Task: estimate the r2SCAN meta-GGA result for Nb$_3$Co$_4$Ga$_2$ (P$\bar{3}$m1).
Answer: unscreened plasma energy of free electrons 2.15 eV, least unscreened plasma energy over polarisations 2.08 eV, lowest plasmon 18.87 eV, sunlight absorbed by an opaque piece 44 %, daylight through a 10 nm film 13 % and width of hyperbolic range 0.00 eV

Q: What does r2SCAN meta-GGA give for Hf$_2$N (R$\bar{3}$m)?
A: The interband ε2 (0.5 eV) is 74, the interband ε2 (0.75 eV) is 26, the interband ε2 (1 eV) is 20, the interband ε2 (1.25 eV) is 18, the interband ε2 (1.5 eV) is 19 and the interband ε2 (2 eV) is 19.

Measurements on C3H12BiCl3N6S3 (Cc) find a volume of 14.00 Å³/atom (301 K, diffraction).
Task: estimate the r2SCAN+rVV10 result for C$_3$H$_{12}$BiCl$_3$N$_6$S$_3$ (Cc).
Answer: volume 13.3 Å³/atom

Q: What does r2SCAN meta-GGA give for La$_2$Pd$_4$CuP$_3$ (P$\bar{4}$m2)?
A: The reflectance (450 nm) is 41 %, the reflectance (550 nm) is 41 %, the reflectance (633 nm) is 45 % and the reflectance (650 nm) is 45 %.

Q: What does r2SCAN+U give for PdCr$_2$O$_6$ (Pnnm)?
A: The bulk modulus is 169 GPa.

Task: estimate the r2SCAN meta-GGA result for La2CuN2F2 (I4/mmm).
Answer: field gradient Vzz (La) -2.74 ×10²¹ V/m², field gradient's asymmetry (La) 0.00, quadrupole coupling size (La) 13.6 MHz, highest NQR line (La) 2.92 MHz, field gradient Vzz (Cu) 6.18 ×10²¹ V/m² and field gradient's asymmetry (Cu) 0.00

Q: What does r2SCAN + spin-orbit coupling give for Rb$_3$Bi$_2$InS$_6$ (C2/m)?
A: The valence spin splitting is 0.00 meV, the valence spin splitting coefficient α is 0.00 eV Å, the conduction spin splitting is 0.00 meV and the conduction spin splitting coefficient α is 0.00 eV Å.

Q: What does r2SCAN meta-GGA give for TiNb$_2$ (I4/mmm)?
A: The electrons per atom (filled shells, Ti 3d) is 2.8, the band centre from the Fermi level (filled shells, Ti 3d) is -1.21 eV, the electrons per atom (filled shells, Nb 4d) is 4.4 and the band centre from the Fermi level (filled shells, Nb 4d) is -1.64 eV.

Q: What does r2SCAN meta-GGA give for Ag$_3$Fe(CN)$_6$ (P$\bar{3}$1m)?
A: The mean Bader basin volume (Ag) is 23.1 Å³, the mean Bader basin volume (Fe) is 7.8 Å³, the mean Bader basin volume (C) is 11.0 Å³ and the mean Bader basin volume (N) is 20.6 Å³.

Q: What does r2SCAN meta-GGA give for MnAgAuZn (F$\bar{4}$3m)?
A: The magnetisation is 0.78 T and the spin polarisation at Fermi level is -26 %.

Q: What does r2SCAN+U give for YbMn(PO$_4$)$_2$ (P$\bar{1}$)?
A: The distance to the next valence band of its spin is 0.23 eV.

Q: What does r2SCAN meta-GGA give for Hf$_2$TiAu (P4/mmm)?
A: The mean Bader basin volume (Hf) is 19.9 Å³, the mean Bader basin volume (Ti) is 14.3 Å³ and the mean Bader basin volume (Au) is 23.9 Å³.

Q: What does r2SCAN meta-GGA give for Tl$_2$Mg(SO$_4$)$_2$·6H$_2$O (P2$_1$/c)?
A: The elastic constant (C44) is 8.7 GPa, the elastic constant (C55) is 12.5 GPa, the elastic constant (C66) is 5.3 GPa, the elastic constant (C15) is -5.6 GPa, the elastic constant (C25) is 0.7 GPa and the elastic constant (C35) is -1.8 GPa.

Q: What does r2SCAN meta-GGA give for SrAg$_2$ZnF$_8$ (P$\bar{1}$)?
A: The elastic constant (C45) is -4.4 GPa, the elastic constant (C46) is -3.1 GPa and the elastic constant (C56) is -3.0 GPa.

Q: What does r2SCAN+rVV10 give for the 121Sb Mössbauer spectrum of Y$_5$HfSb$_6$ (C2/m)?
A: The mean isomer shift against InSb is 1.56 mm/s.

Q: What does r2SCAN meta-GGA give for YTaFe$_4$ (F$\bar{4}$3m)?
A: The bulk modulus is 131 GPa.